(11-20) Co2AgAl4 surface (R-3m, #166), 5.6 Å film | r2SCAN (remark: doubtful) | E_vac − E_F: 4.2 eV
(11-20) RbMgCrBr6 surface (P312, #149), 13.3 Å film | HSE06 | EA: 5.0 eV
Hg4SeTe3 (Pmn21, #31), neutral vacant Te site (VTe) (site 2 of 2), 32-atom cell, from the pure elements | TM (remark: doubtful: it includes the strain energy of another functional's geometry) | defect formation enthalpy ΔH_f: 1.0 eV
ScGa3Al3N7 (Cm, #8) | HSE06 | cell length a: 10.53 Å | unit-cell parameter b: 3.174 Å | unit cell dimension c: 9.541 Å
(100) CaIrNiP2 surface (I-4m2, #119), 3.9 Å film | LDA (remark: doubtful: it includes the strain energy of another functional's geometry) | γ_surf: 1.3 J/m2
CoAg2Cu (Pmm2) | r2SCAN (remark: doubtful: the cells may be in different spin or electronic states, so their differences needn't come from the stated change) | electronic DOS in a window of about ±0.4 eV centered on the Fermi energy: 0.461 states/eV per atom | spin polarisation near the Fermi level: -37.64 %
Nb2Mo2WAl (Cm) | HSE06 | calculated energy gap: 0.0 eV
(100) CdZnS2 surface (P-4m2, #115), 17.7 Å film | LDA (remark: doubtful: it includes the strain energy of another functional's geometry) | γ_surf: 0.6 J/m2
(010) CuGaSTe surface (Cc, #9), 8.0 Å film | PBEsol | ionization potential: 5.2 eV
VRuRhZn (F-43m, #216), substitutional Mo impurity at the vanadium site (Mo_{V}), 1 in 8 | r2SCAN | substitution energy: 1.4 eV
BaCaHf2O6 (Imm2, #44), substitutional N impurity at the O site (NO) (site 2 of 3), 1 in 18 | PBEsol | total spin moment m_s of the cell: 1 μB | max. atomic spin moment m_s: 0.634 μB
(10-10) Zr3Co2PdAl3 surface (P-62m, #189), 6.0 Å film | r2SCAN+rVV10 | electronic DOS in a window of about ±0.2 eV centered on the Fermi energy: 0.985 states/eV per atom
(100) YAgS2 surface (P2/m, #10), 6.5 Å film | LDA | calculated energy gap: 1.8 eV
Zr5C4N (C2/m, #12), substitutional Si impurity at the C site (SiC) (site 2 of 2), 1 in 12 | HSE06 | substitution energy: 2.8 eV
(11-20) RhNiSi4 surface (R-3m, #166), 7.8 Å film | r2SCAN+rVV10 | calculated energy gap: 0.0 eV
Ti4Hf3C3N4 (I4mm, #107), substitutional O impurity at the N site (ON) (site 2 of 4), 12.5% O | r2SCAN+SOC | electronic DOS in a window of about ±0.4 eV centered on the Fermi energy: 0.323 states/eV per atom
ceria (CeO2) (Fm-3m, #225), substitutional C impurity at the O site (CO), 1 in 32 | PBEsol+SOC | total spin moment m_s of the cell: 1.998 μB | max. atomic spin moment m_s: 0.699 μB | maximum magnitude of the site-projected orbital moment: 0.148 μB
(100) SrTiNiAs2 surface (I-4m2, #119), 3.9 Å film | PBEsol+DMFT | maximum long-time d-shell magnetic moment in the paramagnetic phase: 0.274 μB | largest instantaneous d-shell moment m_inst: 1.609 μB
CuSi2P3 (Cm, #8) | r2SCAN | cell length a: 6.432 Å | unit-cell parameter b: 11.03 Å | unit cell dimension c: 3.682 Å
Li4SSe (P4/mmm, #123), neutral antisite Se on the S sublattice (SeS), 48-atom cell | optB88-vdW | calculated largest eigenvalue gap in the neighborhood of the Fermi level: 2.985 eV | calculated energy gap between occupied and unoccupied states: 2.985 eV
Cu2SiS3 (Cm) | MS1 | calculated largest eigenvalue gap in the neighborhood of the Fermi level: 1.617 eV | calculated energy gap between occupied and unoccupied states: 1.617 eV; vs experiment: Cu2SiS3 (Cc): band gap 2.56 eV (powder)
YCuBi2 (P4/nmm), (100) surface, 6.7 Å film | BLYP | E_vac − E_F: 3.6 eV
Heusler TiCu2Al, substitutional Ru impurity at the Ti site (RuTi), 1 in 8 | LDA (remark: doubtful: it includes the strain energy of another functional's geometry) | substitution energy: 1.8 eV
GeSi4C4Sn (I-4, #82) | DD-r2SCANH | calculated largest eigenvalue gap in the neighborhood of the Fermi level: 1.854 eV | calculated energy gap between occupied and unoccupied states: 1.854 eV
Ti7Nb3 (C2/m) | PET-OMat-S (machine-learned potential) | shear modulus (VRH average): 12.43 GPa | polycrystalline Young's modulus (Hill): 35.96 GPa | Poisson's ratio (Voigt–Reuss–Hill average): 0.447 | longitudinal sound speed in the polycrystalline material: 4.693 km s⁻¹ | shear sound speed (polycrystalline): 1.458 km s⁻¹ | elastic Debye temperature θ_D: 190.7 K; vs experiment: Ti0.7Nb0.3 (alloy, β, Im-3m): Young's modulus 66 GPa (polycrystal, annealed 800 °C, water quenched); Ti7Nb3 (alloy, Im-3m): Debye temperature 233 K (calorimetric, relaxation calorimetry)
Cd4S3Se (Cm) | HSE06 | median energy of optical excitations: 6.788 eV
Ba4BiI5 (Immm), neutral I vacancy (6-fold site), 30-atom cell | HSE06 | calculated largest eigenvalue gap in the neighborhood of the Fermi level: 1.106 eV | calculated energy gap between occupied and unoccupied states: 0.644 eV | total spin moment m_s of the cell: 1 μB | max. atomic spin moment m_s: 0.076 μB
(10-10) Zr3RuZn2 surface (P-3m1, #164), 8.0 Å film | r2SCAN | calculated energy gap: 0.0 eV
YHf5In8 (P4/mbm), far pair | r2SCAN (remark: doubtful: the result may have an error that comes from the set-up or the analysis) | defect pairing energy (negative when pairing is favourable): 0.008 eV
Sr2YAsO6 (R-3, #148), substitutional Ge impurity at the As site (GeAs), 1 in 4 | r2SCAN | cell length a: 5.713 Å | unit cell dimension c: 13.85 Å | average distance from the dopant site to its 6 nearest neighbors: 1.889 Å | change in average atomic volume: 0.890 %
WMo2Se4Te2, sheet | optB86b-vdW (remark: doubtful) | ionization potential: 5.6 eV
(110) TiTaMoRh surface (F-43m, #216), 6.6 Å film | optB88-vdW | E_vac − E_F: 4.4 eV